{"compound": "cuprite (Cu2O)", "system": "-1.5% biaxial strain in the (001) plane", "measured": "unstrained Cu2O (cuprite, Pn-3m): band gap 2.17 eV", "method": "HSE06+D3(BJ)", "theoretical smallest direct gap [eV]": 2.024}
{"compound": "GaAl2BSb4", "space_group": "No. 25", "method": "MACE-MPA-0 (machine-learned potential)", "elastic Debye temperature [K]": 247.6}
{"compound": "SiGe", "space_group": "No. 51", "system": "+5.4% shear strain between [010] and [100]", "measured": "Si0.5Ge0.5 (diamond-type random alloy, Fd-3m): highest zone-centre phonon 490 cm⁻¹ (film, 300 K, Raman scattering)", "method": "PBEsol", "remark": "without LO-TO splitting", "top optical phonon [cm-1]": 475}
{"compound": "PtNiSi", "space_group": "F-43m", "system": "at 5 GPa", "method": "PBEsol", "density of states within about 0.2 eV of the Fermi level [states/eV per atom]": 0.578, "mean Fermi velocity [10⁵ m/s]": 6.930}
{"compound": "HfSi4C3Ge2", "space_group": "No. 119", "method": "PBE", "volume [Å³/atom]": 15.3}
{"compound": "MoS2", "system": "2D sheet", "method": "r²SCAN", "theoretical smallest direct gap [eV]": 1.758}
{"compound": "ErFe6Al6", "space_group": "No. 71", "method": "PBE", "energy of formation [eV/atom]": -0.39}
{"compound": "AuCu3Ge4", "space_group": "No. 10", "method": "PW91", "theoretical band gap [eV]": 0.00}
{"compound": "LaLu3O6", "space_group": "No. 156", "method": "HSE06", "theoretical smallest direct gap [eV]": 5.745}
{"compound": "BaYLi2O5", "space_group": "P4/mmm", "method": "MACE-MPA-0 (machine-learned potential)", "remark": "doubtful: it relaxed to a cell whose proportions differ from the given one's by over 8%", "elastic constant C11 [GPa]": 107.0, "elastic constant C12 [GPa]": 93.96, "elastic constant C13 [GPa]": 76.70, "elastic constant C33 [GPa]": 128.7, "elastic constant C44 [GPa]": 18.76}
{"compound": "Al5NAs4", "space_group": "R3m", "method": "PBEsol", "remark": "without LO-TO splitting", "top optical phonon [cm-1]": 678}
{"compound": "α-quartz SiO2", "space_group": "P3221", "system": "+2% biaxial strain in the (0001) plane", "measured": "unstrained SiO2 (quartz, P3121): band gap 9.0 eV (approximate)", "method": "GW (G0W0@PBE)", "theoretical band gap [eV]": 8.73}
{"compound": "Al6NP3Sb2", "space_group": "No. 156", "method": "r²SCAN", "volume [Å³/atom]": 21.4}
{"compound": "anti-CdI2-type Ta2C", "system": "+2.4% biaxial strain in the (0001) plane", "measured": "unstrained Ta2C (P-3m1): density 15 g/cm³; unstrained Ta2C (hcp, P-3m1): a = 3.105, c = 4.944 Å", "method": "PBEsol", "lattice constant a [Å]": 3.171, "lattice constant c [Å]": 4.858, "density [g/cm³]": 14.68, "mean distance to the nearest neighbour [Å]": 2.202, "shortest distance from C to its first shell of neighbours [Å]": 2.202, "longest distance from C to its first shell of neighbours [Å]": 2.202}
{"compound": "CdAs2", "space_group": "No. 98", "system": "+2% biaxial strain in the (001) plane", "method": "B3LYP", "theoretical smallest direct gap [eV]": 1.670}
{"compound": "WSe3", "space_group": "P4/ncc", "system": "-1.5% biaxial strain in the (001) plane, other dimensions held", "method": "r²SCAN+D3(BJ)", "theoretical band gap [eV]": 0.51}
{"compound": "Ta2MoCd", "space_group": "No. 225", "method": "PBEsol", "lowest optical phonon at the zone centre (negative if imaginary) [cm⁻¹]": 115.4}
{"compound": "NbWSi4", "space_group": "No. 12", "system": "-1% biaxial strain in the (001) plane", "method": "r²SCAN", "theoretical band gap [eV]": 0.00}
{"compound": "rhombohedral BaTiO3", "system": "-3.6% uniaxial strain along [1-100]", "method": "PBE", "remark": "doubtful", "energy relative to the unstrained cell [meV/atom]": 9.256}
{"compound": "WPt3", "space_group": "No. 139", "method": "RPBE", "volume [Å³/atom]": 15.7}
{"compound": "PtNi3GeSi3", "space_group": "No. 6", "system": "at 4 GPa", "method": "PBEsol", "density of states within about 0.2 eV of the Fermi level [states/eV per atom]": 0.289}
{"compound": "PdSeO4", "space_group": "No. 15", "method": "PBE", "mean electron mass [m_e]": 1.70}
{"compound": "Sc2CS", "space_group": "No. 160", "system": "on the lattice of In2CS", "method": "PBE", "remark": "without LO-TO splitting", "top optical phonon [cm-1]": 620}
{"compound": "NaTiNBr", "space_group": "R3m", "system": "-1.5% biaxial strain in the (0001) plane", "method": "PBEsol", "strain normal to the (0001) plane [%]": 0.706}
{"compound": "PtNiGe", "space_group": "No. 119", "method": "LDA", "theoretical band gap [eV]": 0.00}
{"compound": "AgGaS2", "space_group": "No. 187", "method": "LDA", "density of states within about 0.2 eV of the Fermi level [states/eV per atom]": 0.378}
{"compound": "ScTeCl", "system": "2D sheet, on the lattice of GaTeCl", "method": "r²SCAN", "ionization energy [eV]": 7.47}
{"compound": "ZrTa3Si4", "space_group": "Pmm2", "method": "PBE", "remark": "doubtful: it includes the strain energy of another functional's geometry", "energy of formation [eV/atom]": -0.29}
{"compound": "MgCoO2", "space_group": "No. 26", "method": "rigid-ion Morse (force field)", "remark": "not the ground state; without LO-TO splitting", "top optical phonon [cm-1]": 614}
{"compound": "Cr2HfTiN4", "space_group": "No. 10", "method": "PBE", "density of states within about 0.2 eV of the Fermi level [states/eV per atom]": 0.257, "spin polarisation near the Fermi level [%]": -70.28, "largest spin moment on one atom [μB]": 2.331}
{"compound": "Ta2VMoS8", "space_group": "No. 25", "method": "PBE+D3(BJ)", "volume [Å³/atom]": 17.9}
{"compound": "InGaZnO4", "space_group": "No. 160", "system": "+1.6% biaxial strain in the (0001) plane", "measured": "unstrained InGaZnO4 (R-3m): band gap 3.5 eV (single crystal)", "method": "RPBE", "theoretical smallest direct gap [eV]": 1.321}